DFT results

At the HSE06 hybrid DFT level, MgY2O4 (Cmce) shows a computed energy gap of 5.73 eV.

According to rev-vdW-DF2, V2TeSe6 (P-31m) (on the lattice of Sn2TeSe6) has a magnetic moment of 0.24 μ_B/atom.

According to HSE06 hybrid DFT, the Cr-Cu compound CrCu3 (I4/mmm) (on the lattice of CrAu3) has a computed energy gap of 0.00 eV.

According to SOGGA, ZrAuF6 (zirconium gold fluoride) (Fm-3m) has a computed energy gap of 0.00 eV.

At the LDA+U+SOC level, RbGdSeS (P2/m) (on the lattice of CsGdSeS) shows a maximum local spin moment of 6.835 μB and a maximum on-site orbital magnetic moment (absolute value) of 0.013 μB.

At the r2SCAN+rVV10 level, K5AgO2Se (P4/mmm) (+2% uniaxial strain along [001], other dimensions held) shows a computed energy gap of 1.77 eV.

According to MVS, the Ti-Ir-Cu-Al compound TiIrCuAl5 (P3m1) (+1% biaxial strain in the (0001) plane) has an electronic DOS in a window of about ±0.2 eV centered on the Fermi energy of 0.453 states/eV per atom.

At the r2SCAN meta-GGA level, Cs2NiTeO6 (P-3m1) (on the lattice of Cs2PdTeO6) shows a mean distance between the nickel site and the 6 closest atoms of 1.946 Å.

At the DFT-LDA level, VSe2 (P-3m1) (no spin) shows an atomic volume of 18.2 Å³ per atom.

According to DFT-LDA, the Ni-Ru compound Ni2Ru3 (Immm) has a computed energy gap of 0.00 eV.

According to PET-OMAD-S (machine-learned potential), the Ti-Mo compound Ti2Mo5 (C2/m) has a heat of formation of -0.16 eV atom⁻¹.

According to DFT (PBEsol), LaTa2Ge2 (I4/mmm) has an atomic volume of 20.2 Å³ per atom.

At the BEEF-vdW level, the Gd-Rh-Ga compound GdRhGa (P-62m) shows a heat of formation of -0.85 eV atom⁻¹.

According to DFT (PBEsol), Mo6AgSe8 (molybdenum silver selenide) (R-3) has an atomic volume of 19.7 Å³ per atom.

At the DFT (PBEsol) level, Ba2Pd6GaAs (barium palladium gallium arsenide) (R-3m) shows a softest optical mode frequency at q = 0 (negative if unstable) of 36.95 cm⁻¹.

At the rVV10 level, PbH2S2 (P-3m1) shows an atomic volume of 21.2 Å³ per atom.

At the PBEsol+DMFT level, copper aluminate spinel (+1% uniaxial strain along [001], other dimensions held) shows a maximum dynamically screened moment of a d shell in the paramagnetic state of 0.947 μB and a largest equal-time local magnetic moment of any d shell of 0.975 μB.

As measured, C8H8BrNO2 (P21) has a volume of 10.97 Å³/atom (296 K, diffraction). At the r2SCAN+D3(BJ) level, C8H8BrNO2 (P21) shows an atomic volume of 10.3 Å³ per atom.

At the r2SCAN meta-GGA level, BaSr3O3 (barium strontium oxide) (Imm2) shows a heat of formation of -2.35 eV atom⁻¹.

At the DFT (PBEsol) level, Hg3PbS2Se2 (Cmm2) shows a me* of 0.37 m0.

At the GAM level, KYbBr3 (potassium ytterbium bromide) (Pm-3m) (+1.5% biaxial strain in the (111) plane, other dimensions held) (remark: 4f levels left out) shows a computed energy gap of 3.54 eV.

According to PET-OMat-S (machine-learned potential), the Nb-Fe-Bi compound Nb6FeBi2 (P-62m) has an atomic volume of 19.6 Å³ per atom.

According to r2SCAN+SOC, Pd4Ag2MgZn (P4/mmm) has a heat of formation of -0.41 eV atom⁻¹.

According to r2SCAN meta-GGA, HfFe2Pd9 (P4/mmm) (-1% biaxial strain in the (110) plane) has a computed energy gap of 0.00 eV.